HSE06@PBE gives ordered CdS₀.₆Se₀.₄ (space group No. 8) a computed minimum direct band gap of 1.628 eV.

rev-vdW-DF2 gives an isolated sheet of SSeW (space group No. 62) (layer count 3) a computed minimum direct band gap of 1.544 eV. Experimentally, SSeW (alloy, P63/mmc) has an optical gap of 1.77 eV (1 layer, micro-photoluminescence peak).

HSE06 gives the (100) face of ordered Mg₀.₅Zn₀.₅O (space group No. 51) (film 6.4 angstroms in thickness) a computed minimum direct band gap of 3.897 eV. As measured, Mg0.5Zn0.5O (alloy, P63mc) has a band gap of 4.5 eV (film).

HSE06 gives the (010) face of ordered Sc₀.₂In₀.₈N (space group No. 8) (film 5.3 angstroms in thickness) a computed minimum direct band gap of 1.456 eV.